Task: estimate the B3LYP result for MgY$_2$F$_8$ (C2/m, #12).
Answer: lowest ω$_{opt}$(Γ) (< 0 if imaginary) 111.0 cm^-1

Q: What does PET-OMat-S (machine-learned potential) give for TiTaPtAl$_5$ (Pmm2, #25)?
A: The mean atomic volume is 16 Å³ per atom.

Q: What does PET-OMat-S (machine-learned potential) give for Ti$_2$AlN (R$\bar{3}$m, #166)?
A: The mean atomic volume is 13 Å³ per atom.

Task: estimate the optB88-vdW result for CsGeF$_3$ (R3c, #161).
Answer: electron effective mass 0.81 m₀

Task: estimate the PBEsol on HSE06 bands+SOC result for ordered Hf$_{0.5}$Ti$_{0.5}$S$_2$ (P$\bar{3}$m1, #164).
Answer: electron mobility averaged over all directions at 300 K 18.78 cm² V⁻¹ s⁻¹, μ$_e$ in the basal plane at 300 K 24.97 cm² V⁻¹ s⁻¹, μ$_n$ (∥ c, T = 300 K) 6.412 cm² V⁻¹ s⁻¹, electron mobility μ$_n$ (avg. in strained plane, T = 300 K) 24.97 cm² V⁻¹ s⁻¹, cross-plane electron mobility (normal to the strained plane, 300 K) 6.412 cm² V⁻¹ s⁻¹ and μ$_h$ (300 K, directional average) 38.09 cm² V⁻¹ s⁻¹

Q: What does SCAN give for MgYNiCu (F$\bar{4}$3m, #216)?
A: The enthalpy of formation is -0.2 eV/atom.

Q: What does HSE06 give for InAlPAs (P3m1) (at 3 GPa)?
A: The computed band gap E$_g$ is 2.2 eV.

Q: What does r2SCAN give for ordered CaMgAu$_2$Al$_{0.5}$Ga$_{0.5}$ (C222, #21) ((010) biaxial strain, ε = -3%)?
A: The total energy per atom referenced to zero strain is 9.816 meV per atom and the average of the two in-plane principal stresses (tension taken as positive) is -2.760 GPa.

Task: estimate the HSEsol result for VGeP (I4mm, #107).
Answer: computed band gap E$_g$ 0.0 eV

Task: estimate the r2SCAN result for Zr$_6$Ta$_3$Ir$_2$Rh (Cmmm, #65) (+2.25% (100) biaxial strain, out-of-plane dimension fixed).
Answer: near-Fermi-level density of states (DOS, window half-width ≈ 0.4 eV) 0.858 states/eV per atom, total energy per atom referenced to zero strain 20.22 meV per atom and average of the two in-plane principal stresses (tension taken as positive) 7.296 GPa

Task: estimate the PET-OMat-S (machine-learned potential) result for ordered Ba$_{0.5}$Sr$_{0.5}$Cu$_2$ (P6/mmm, #191).
Answer: enthalpy of formation 0.0 eV/atom

As measured, YInO3 (P63cm) has a static permittivity of 10 (295 K, impedance spectroscopy).
Task: estimate the PBEsol result for orthorhombic perovskite yttrium indium oxide.
Answer: static dielectric constant 37

Task: estimate the HSE06 result for CaPtWO6 (P312).
Answer: computed E$_g$^dir 3.604 eV

Q: What does PBEsol give for ordered Mg$_{0.5}$Hg$_{0.25}$Zn$_{0.25}$Te (Pmm2, #25) (+1.6% (100) biaxial strain, out-of-plane dimension fixed)?
A: The lowest ω$_{opt}$(Γ) (< 0 if imaginary) is 27.72 cm^-1.

Task: estimate the PBEsol result for MgPbF$_6$ (R$\bar{3}$, #148).
Answer: lowest ω$_{opt}$(Γ) (< 0 if imaginary) -193.9 cm^-1, mean clamped-ion dielectric constant 3.210 and polarization-averaged long-wavelength refractive index 1.792

In the lab, unstrained Pt0.5Ni0.5 (alloy, disordered fcc, Fm-3m) shows a band gap of 0 eV (a metal, no gap).
Q: What does r2SCAN give for PtNi (R-3m) (+1% biaxial strain in the (11-20) plane, other dimensions held)?
A: The computed band gap E$_g$ is 0.0 eV.

Task: estimate the MACE-MPA-0 (machine-learned potential) result for BiSbTi$_4$O$_{11}$ (Cm, #8).
Answer: enthalpy of formation -2.7 eV/atom

Q: What does SevenNet-0 (machine-learned potential) give for Zr$_2$GaSb$_3$ (P$\bar{4}$m2, #115) (+2.4% shear, axes [100] and [001]) (remark: without LO-TO splitting)?
A: The highest phonon wavenumber at q = 0 (without LO–TO splitting) is 171 cm^-1.

Q: What does PBEsol give for BaAsSi (P$\bar{6}$m2, #187)?
A: The phonon-limited basal-plane resistivity at 300 K is 59.23 uOhm cm, the phonon-limited electrical resistivity ρ$_c$ at 300 K is 163.7 uOhm cm, the λ is 1.793 and the electronic mean free path ℓ at 300 K is 2.161 nm.

Q: What does r2SCAN give for ordered Cs$_{0.5}$K$_{0.5}$CdAs (P4mm, #99)?
A: The electron effective mass is 0.11 m₀.

Q: What does HISS give for LiBiS$_2$ (R$\bar{3}$m, #166)?
A: The computed E$_g$^dir is 3.102 eV.

Task: estimate the r²SCAN+D3(BJ) result for ordered In$_{0.8}$Ga$_{0.2}$As$_{0.6}$Sb$_{0.4}$ (R3m, #160) (under 1.5 GPa).
Answer: mean atomic volume 29 Å³ per atom

In the lab, Mn3Ge (I4/mmm) shows an ordered moment of 1.9 μB (D0_22, for Mn, 298 K, composition Mn3.4Ge, site II).
Task: estimate the r²SCAN+SOC result for D022 Mn$_3$Ge (remark: not the ground state; doubtful).
Answer: near-Fermi-level density of states (DOS, window half-width ≈ 0.2 eV) 0.673 states/eV per atom, maximum site-projected spin moment 3.291 μ_B and largest magnitude of the atomic orbital moment μ$_L$ 0.004 μ_B

Task: estimate the N12 result for CdZn3Se2Te2 (R3m).
Answer: mean atomic volume 27 Å³ per atom